First-principles data

formula  symmetry  case  lab value  method  result
KMn2VS4  P2, No. 3  -  -  HSE  calculated energy band gap 2.08 eV
Li2Fe2WO8  P1, No. 1  -  -  r2SCAN+U  maximum local magnetic moment 3.90 Bohr magnetons; μ_0M 0.00 T; energetic preference for ferromagnetism over the lowest-lying alternative ordering -40 meV per magnetic atom
CsMnF4  R-3, No. 148  -  CsMnF4 (P4/nmm): volume = 16.66 Å³/atom (diffraction)  GGA-PBE  average volume per atom 20.7 A^3/atom
CsAu2As  Pnma, No. 62  -  -  r²SCAN  average volume per atom 32.8 A^3/atom
ThAsTe  P4/nmm  no spin  -  r2SCAN+rVV10  bulk modulus 82 GPa
TlCrCl3  C2/c, No. 15  -  -  r2SCAN+U+rVV10  energy above the convex hull of competing phases -13 meV atom⁻¹
Cs2TiSiO5  C2, No. 5  -  -  r²SCAN  calculated E_g (direct) 4.18 eV
Co3Ga2Ge2  R3m, No. 160  -  -  r²SCAN  E_form -0.09 eV per atom
YMgCo4  F-43m  -  -  GGA-PBE  E_form -0.14 eV per atom
GdMn2  Fd-3m, No. 227  -  saturation magnetisation = 0.27 T (0 K)  r2SCAN+rVV10  maximum local magnetic moment 7.24 Bohr magnetons; μ_0M 0.00 T; abs(P(E_F)) 0.0 %; energetic preference for ferromagnetism over the lowest-lying alternative ordering -294 meV per magnetic atom
ordered K0.5Na0.5S  P6_3/mmc, No. 194  -  -  HSE  calculated energy band gap 2.29 eV
Ba2Cu2CdS4  P-4m2, No. 115  -  -  r²SCAN  E_form -1.30 eV per atom
MoIrPtAl7  I4mm, No. 107  -  -  r²SCAN  E_form -0.61 eV per atom
La4Fe3O12  C2, No. 5  transition: Curie  -  r2SCAN+U fit to orders, mean field  mean-field Curie temperature from energy mapping 203 K
CsTlCr2Cl6  Cc, No. 9  -  -  r2SCAN+U+rVV10  calculated density 4.22 g/cc
ZrO2  Pca21  -  ZrO2 (monoclinic, P21/c): smallest direct gap = 5.3 eV (electron energy loss spectroscopy); ZrO2 (phase not stated): density = 6.1 g/cm³ (ceramic, hot isostatically pressed)  HSE  calculated E_g (direct) 5.70 eV; calculated density 6.04 g/cc; energy above the convex hull of competing phases 22 meV atom⁻¹
CeCo2Ni2Si  Cmmm, No. 65  -  -  GGA-PBEsol  base-10 logarithm of the Kondo temperature in K 4.0; Kondo-model probability of an empty cerium 4f shell 48 %; mean hybridisation ⟨Δ_4f⟩ from −3 to 0 eV relative to E_F 288 meV
CaLaTi2O6  R32, No. 155  -  -  r²SCAN  net spin moment 0.06 μ_B/atom
MoSi2-type FeAl2  -  -  -  r²SCAN  calculated energy band gap 0.00 eV
Heusler Rh2CuSn  Fm-3m  -  -  GGA-PBE  calculated density 10.74 g/cc; energy above the convex hull of competing phases -74 meV atom⁻¹; E_coh per atom 4.87 eV per atom; density of states at the Fermi level 0.43 per eV per atom
KH2I2  P-4m2, No. 115  start: HSE06  -  G₀W₀@HSE06  minimum direct G0W0 band gap (HSE06 starting point) 3.25 eV; G0W0 offset of the lowest direct gap above the band gap (HSE06 starting point) 0.29 eV
ZrMnAl  Imma  -  -  r²SCAN  calculated energy band gap 0.00 eV
TmCuAl  P-62m, No. 189  -  -  r²SCAN  modulus of rigidity 52 GPa; modulus of elasticity in tension 133 GPa
Li2DyPb  Fm-3m, No. 225  -  -  r²SCAN  calculated density 7.93 g/cc; energy above the convex hull of competing phases 147 meV atom⁻¹; density of states at the Fermi level 0.37 per eV per atom
ZnAl2Te4 (zinc aluminum telluride)  C2/m, No. 12  -  -  DD-r2SCANH with spin-orbit coupling  calculated energy band gap 1.93 eV
CrNiRh  Cmmm, No. 65  spin-paired calculation  -  r²SCAN  calculated density 9.90 g/cc; E_coh per atom 4.41 eV per atom; density of states at the Fermi level 1.052 per eV per atom
UAsP  P4/nmm, No. 129  -  -  r²SCAN  calculated density 9.22 g/cc; energy above the convex hull of competing phases -44 meV atom⁻¹; E_coh per atom 4.87 eV per atom; density of states at the Fermi level 0.38 per eV per atom
Lu2ZrS4  P2/m, No. 10  -  -  r²SCAN  net spin moment 0.00 μ_B/atom
Li2BaHfSi2O8  P-3, No. 147  -  -  HSE  net spin moment 0.00 μ_B/atom
LiBeBO3  Cc  -  -  G₀W₀@r2SCAN  calculated difference between the direct and fundamental G0W0 band gaps without excitonic effects 0.26 eV
SrSO3 (strontium sulphite)  R3m, No. 160  -  SrSO3 (orthorhombic): density = 3.9 g/cm³  r2SCAN+rVV10  calculated density 3.79 g/cc; E_coh per atom 4.98 eV per atom
Hf6CoBi2  P-62m, No. 189  -  -  r²SCAN  bulk modulus 122 GPa